ordered VS1.5Se0.5 in P-6m2, biaxial ε∥ = +1.5%, (0001) plane; PBE+D3(BJ); calculated bandgap: 0.0 eV
NiMnCa2O6 in P4/mmm; DFT-PBEsol; density of electronic states g(E) within roughly 0.2 eV on either side of the Fermi level: 0.678 states/eV per atom; spin polarization near EF: 56.82 %; largest atomic spin magnetic moment: 2.195 μB
AgAu3Sb in P2/m; DFT (LDA); E_f: 0.1 eV atom⁻¹
Co4HfZrSi4 in C2/m; DFT-PBE; smallest first-neighbour distance of silicon: 2.235 Å; maximum first-shell bond length around silicon: 2.341 Å
hexagonal Gd2O3, biaxial ε∥ = -1%, (0001) plane; LDA (VWN); largest atomic spin magnetic moment: 6.873 μB
NbHf4C5 in I4/mmm; MS2; density of electronic states g(E) within roughly 0.2 eV on either side of the Fermi level: 0.197 states/eV per atom
AgRu in P-6m2; DFT-PBE; density of electronic states g(E) within roughly 0.2 eV on either side of the Fermi level: 1.196 states/eV per atom; spin polarization near EF: 6.97 %; largest atomic spin magnetic moment: 0.901 μB
ordered ZnS0.5Se0.5 in P3m1; MACE-MPA-0 (machine-learned potential); atomic volume: 22 Å³/atom
SnSi9C2 in Cm, -3% uniaxial strain along [010], other dimensions held; PET-OMat-S (machine-learned potential); energy difference ΔE with respect to the unstrained lattice: 8.046 meV atom⁻¹; axial stress under uniaxial loading (tensile positive): -4.941 GPa
VNbTi2N4 in Pmmm, biaxial ε∥ = -3%, (001) plane; MS2; density of electronic states g(E) within roughly 0.2 eV on either side of the Fermi level: 0.539 states/eV per atom
ZrSi3C2Ge2 in P3m1; rev-vdW-DF2; atomic volume: 16 Å³/atom
PtSTe in F-43m; DFT-PBE; calculated minimum direct energy gap: 0.812 eV
B1 HfN; DFT-r2SCAN; density of electronic states g(E) within roughly 0.2 eV on either side of the Fermi level: 0.298 states/eV per atom; mean Fermi velocity ⟨vF⟩: 11.09 10⁵ m/s
GaN; DFT-HSE06; calculated bandgap: 3.0 eV; vs measured: band gap = 3.4 eV (bulk)
AlB5N6 in P3m1, uniaxial [1-100] strain of -1%; DFT-PBE; energy difference ΔE with respect to the unstrained lattice: 1.529 meV atom⁻¹; axial stress under uniaxial loading (tensile positive): -6.998 GPa
Bi2Pb2Se5 in P-3m1, biaxial ε∥ = +1%, (0001) plane; rev-vdW-DF2; atomic volume: 29 Å³/atom
TlGaSeTe in C2, +1.12% shear strain between [100] and [010]; PBE0@PBE (remark: doubtful: the k-points may have missed a band edge, or a crossing of bands); calculated bandgap: 1.2 eV
MoZrN2 in P63/mmc, on the lattice of MoRuN2; DFT-PBEsol (remark: doubtful); density of electronic states g(E) within roughly 0.2 eV on either side of the Fermi level: 0.304 states/eV per atom
Fe2S3 in R-3c, uniaxial [0001] strain of +3%; DFT-PBEsol; mean ε_trans: -0.733 %
KScZr2O6 in Amm2; DFT-r2SCAN; me*: 1.63 m_e
Zr2TiS6, 2D sheet, -1.2% in-plane uniaxial strain perpendicular to the shortest lattice vector; DFT-PBEsol; EA: 5.6 eV
ordered GaSe0.5S0.5, 2D sheet, strained +0.5% along both in-plane axes; HSE06@PBE; calculated minimum direct energy gap: 3.460 eV
ordered Ga0.5Al0.5N in P4/mmm; WC; calculated minimum direct energy gap: 2.085 eV
AlBN2 in P3m1; DFT (LDA); calculated minimum direct energy gap: 1.556 eV
Cu2NiCoTi4 in P4mm, +3.6% (110) biaxial strain, out-of-plane dimension fixed; DFT-PBE; total magnetic moment per atom: 0.2 Bohr magnetons per atom
Li4GaBSb2 in R-3m, at 6 GPa; r²SCAN+SOC; density of electronic states g(E) within roughly 0.4 eV on either side of the Fermi level: 0.207 states/eV per atom
ordered Sn1.5Ge0.5SiN4 in Pm; DFT-PBEsol (remark: doubtful); E_f: -0.3 eV atom⁻¹
BiSbSe2Te in R3m, biaxial ε∥ = -0.75%, (0001) plane; DFT-HSE06; calculated minimum direct energy gap: 0.706 eV; vs measured: unstrained BiSbSe2Te (tetradymite solid solution, R-3m): band gap = 0.3 eV (77 K, scanning tunneling spectroscopy)
NbWS3Te in P3m1; DFT (LDA) (remark: doubtful: it includes the strain energy of another functional's geometry); E_f: -0.9 eV atom⁻¹
Co5Pd2 in C2/m, +3% biaxial strain in the (100) plane; DFT-PBEsol; atomic volume: 12 Å³/atom
K in Im-3m; optB88-vdW; bulk modulus: 5 GPa; vs measured: bulk modulus = 3.3 GPa (bcc)
cubic AlLaO3 in Pm-3m; PET-MAD-S 1.6 (machine-learned potential); atomic volume: 11 Å³/atom; vs measured: volume = 11.11 Å³/atom (diffraction)